Computed values

hybrid DFT (HSE06) predicts that monoclinic AlIn3N6Sc2 (space group Pm) (+2% uniaxial strain along [100]) has a calculated E_g^dir of 2.773 eV. Experiment gives Ag2S (P21/c) a band gap of 1.1 eV. PBE0@PBE predicts that orthorhombic Ag2S (space group Cmcm) has a calculated energy band gap of 2.9 eV. SCAN gives orthorhombic PdPtTe2 (space group Pmmm) (+3% uniaxial strain along [001], other dimensions held) a mean density of states in a window of roughly ±0.2 eV centred on E_F of 0.222 states/eV per atom and a mean magnitude of the group velocity on the Fermi surface of 4.653 10⁵ m/s. DFT (r2SCAN) gives trigonal S6Sn2V (space group P-3m1) (at 3 GPa) a spin polarisation in the vicinity of the Fermi level of 86.32 % and a highest spin magnetic moment among all atomic sites of 1.389 μB. SevenNet-l3i5+D3(BJ) (machine-learned potential) predicts that In3GaAl2Sb6 (space group Cm) (-1.2% uniaxial strain along [100]) has a volume of 32 A^3/atom. GW (G0W0 from PBE) gives monoclinic ordered Ge0.75Si0.25O2 (space group C2/m) a calculated energy band gap of 4.6 eV. DFT (r2SCAN) predicts that monoclinic ordered Sn0.125Si0.875 (space group Cm) (+1.5% uniaxial strain along [100]) has a maximum first-shell bond length around tin of 2.565 Å and a mean strain normal to the load axis of -0.329 %. DFT (PBEsol) predicts that tetragonal Ba3O2Se (space group I4/mmm) has a volume of 27 A^3/atom. DFT (PBE) gives Bi4AsO4Br (space group C2/m) an a-axis length of 12.93 Å, a cell parameter along the b axis of 3.931 Å, a c-axis lattice parameter of 8.140 Å, a crystal density of 8.729 g/cm3, a mean nearest-neighbour (NN) spacing of 2.443 Å and an angle β between the conventional lattice vectors a and c of 104.0 °. PET-MAD-S 1.6 (machine-learned potential) predicts that Au4NF (space group P-43m) (at 10 GPa) (remark: without LO-TO splitting) has a highest-frequency Γ mode without LO–TO splitting of 735 cm⁻¹. DFT (r2SCAN) predicts that tetragonal ordered Hf0.5Ti0.5O2 (space group P4/nbm) has a volume of 10 A^3/atom. When unstrained GeNi (Pnma) is measured, the volume is 13.40 Å³/atom (diffraction). DFT (PBE) gives MnP-type GeNi (-0.8% biaxial strain in the (010) plane) a volume of 14 A^3/atom. DFT (PBE) predicts that a two-dimensional (2D) nanosheet of MoReSe4 has a formation energy from the elements of -0.4 eV/atom. DFT (PBEsol) predicts that a two-dimensional (2D) nanosheet of Hf3S6Se2Sn (+1.5% biaxial strain in its plane) has a mean nearest-neighbour (NN) spacing of 2.575 Å, a thickness t measured between outermost atomic centres of 3.237 Å, a shortest Hf–neighbor distance in the first coordination shell of 2.543 Å and a maximum first-shell bond length around hafnium of 2.686 Å. Experimentally, unstrained InN (P63mc) has a volume of 15.39 Å³/atom (diffraction). DFT (PBEsol) predicts that InN (space group F-43m) (+2% uniaxial strain along [111]) has a volume of 16 A^3/atom. DFT (PBEsol) gives RuCo2Si6 (space group P-3m1) (+1% biaxial strain in the (11-20) plane) a lattice strain perpendicular to the (11-20) planes of -1.067 %. PBE+U gives triclinic CoF10Ni3Rb2 (space group P-1) an a-axis length of 6.242 Å, a cell parameter along the b axis of 7.069 Å and a c-axis lattice parameter of 7.292 Å. DFT (PBE) predicts that CdMnTi2O6 (space group R3) has a formation energy from the elements of -2.3 eV/atom. DFT (PBE) gives orthorhombic Al2GaP3 (space group Cmc2_1) (Cmc21 order with 56% unlike pairs) a formation energy from the elements of -0.6 eV/atom. As measured, CrB4 (Immm) has a volume of 7.48 Å³/atom (293 K, diffraction). DFT (r2SCAN) predicts that CrB4 (space group Pnnm) has a volume of 7 A^3/atom. Measurements on BrNa (Fm-3m) at ambient pressure find a band gap of 7.1 eV. DFT (PBEsol) gives rock-salt BrNa (at 1.5 GPa) a calculated E_g^dir of 4.254 eV. hybrid DFT (HSE06) predicts that monoclinic Al3AsPSb (space group Cm) has a calculated E_g^dir of 1.530 eV. DFT (PBE) predicts that VReS4 (space group P-6m2) (remark: doubtful: it includes the strain energy of another functional's geometry) has a formation energy from the elements of -0.6 eV/atom. rev-vdW-DF2 predicts that hexagonal CrI2P2W (space group P-6m2) has a mean density of states in a window of roughly ±0.2 eV centred on E_F of 0.656 states/eV per atom. Measurements on LaAlO3 (perovskite, R-3c) find a density of 6.532 g/cm³ (from unit-cell volume). PBE+D3(BJ) gives LaAlO3 (space group P3m1) a crystal density of 5.365 g/cm3, a mean nearest-neighbour (NN) spacing of 2.045 Å, an a-axis length of 3.527 Å, a c-axis lattice parameter of 6.143 Å and a mean distance between the lanthanum site and the 6 closest atoms of 2.369 Å. DFT (PBEsol) predicts that a two-dimensional (2D) nanosheet of ordered SnGePI0.5Br0.5 (+0.75% biaxial strain in its plane) (remark: doubtful: the k-points may have missed a band edge, or a crossing of bands) has an electron effective mass m* of 0.31 m₀. DFT (PBE) gives cubic AgAlCaLi (space group F-43m) (at 2.5 GPa) (remark: without LO-TO splitting) a highest-frequency Γ mode without LO–TO splitting of 330 cm⁻¹. MACE-MPA-0 (machine-learned potential) gives hexagonal GaO7PSr3 (space group P6_3mc) a formation energy from the elements of -2.7 eV/atom. DFT (PBE) predicts that delafossite CuInO2 (space group R-3m) (+1.5% biaxial strain in the (0001) plane) has a lowest optical phonon frequency at Γ (imaginary shown as negative) of 121.5 cm⁻¹. PET-OMat-S (machine-learned potential) predicts that cubic CsPbBr3 (space group Pm-3m) (+3% biaxial strain in the (111) plane) has an E_strained − E_unstrained of 4.469 meV atom⁻¹ and an average in-plane normal stress (+ tensile, − compressive) of 0.565 GPa. GW (G0W0 from PBE) gives CsKBr2 (space group P-3m1) (+1.5% biaxial strain in the (0001) plane) a calculated E_g^dir of 6.663 eV. DFT (r2SCAN) predicts that tetragonal LaSSbZn (space group P4/nmm) (-4.5% biaxial strain in the (100) plane, other dimensions held) has a mean nearest-neighbour (NN) spacing of 2.730 Å, a shortest S–neighbor distance in the first coordination shell of 2.766 Å and a maximum first-shell bond length around sulfur of 2.770 Å.